First-principles data

formula & symmetry & case & functional & remark & result & expt. \\
\hline
cubic perovskite SrTaO$_3$ & - & - & RPA@r2SCAN & - & formation energy -3.08 eV/atom & - \\
La3Y2LuO9 & P3m1 & -0.75% biaxial strain in the (10-10) plane & r2SCAN+rVV10 & - & calculated band gap 3.78 eV & - \\
NbSnPt$_2$S$_8$ & No. 10 & - & DFT-HSE06 & doubtful: it includes the strain energy of another functional's geometry & formation energy -0.56 eV/atom & - \\
AuCuFe$_2$O$_4$ & No. 187 & -1.2% biaxial strain in the (0001) plane & LAK & - & largest spin moment on one atom 4.130 μB & - \\
CaAuBi & No. 186 & -1.5% biaxial strain in the (0001) plane & PET-MAD-S 1.6 (machine-learned potential) & - & volume 25.8 Å³/atom & unstrained CaAuBi (F-43m): volume = 26.80 Å³/atom (diffraction) \\
Ru$_2$Co$_8$Ni & No. 12 & - & DFT-r2SCAN & - & density 9.597 g/cm³; mean distance to the nearest neighbour 2.470 Å; lattice constant a 12.89 Å; lattice constant b 3.593 Å; lattice constant c 5.687 Å; β of the conventional cell 105.8 ° & - \\
K2SnI6 & Fm-3m & - & DFT-r2SCAN & - & calculated band gap 0.30 eV & - \\
Ba2FePbO6 & Fm-3m & at 3 GPa & PET-OMat-S (machine-learned potential) & not the ground state & volume 14.3 Å³/atom & - \\
SnMoSeTe$_3$ & No. 187 & - & MS-PBEl & - & calculated band gap 0.00 eV & - \\
Al6NP4As & P3m1 & - & TPSS & - & calculated smallest direct gap 0.426 eV & - \\
CaLa2Zn6 & P6/mmm & - & SG4 & - & density of states within about 0.2 eV of the Fermi level 0.740 states/eV per atom & - \\
Mg$_2$AlBiO$_6$ & No. 146 & +1.6% biaxial strain in the (0001) plane & DFT-r2SCAN & doubtful & hole mass (harmonic mean over directions) 2.159 m_e & - \\
La$_3$TaSe$_7$ & No. 63 & - & DFT-PBEsol & - & volume 25.8 Å³/atom & - \\
Nb$_2$TaSiGe$_5$ & No. 5 & -1.2% biaxial strain in the (001) plane & HSE03+SOC & - & calculated band gap 0.00 eV & - \\
InSb$_3$S$_2$Se$_2$Te$_2$ & No. 8 & on the lattice of BiSb3S2Se2Te2 & HSE06+D3(BJ) & - & calculated band gap 0.50 eV & - \\
C3H12AlN & R3m & on the lattice of C3H12GaN & DFT (LDA) & - & hole mass (harmonic mean over directions) 2.806 m_e & - \\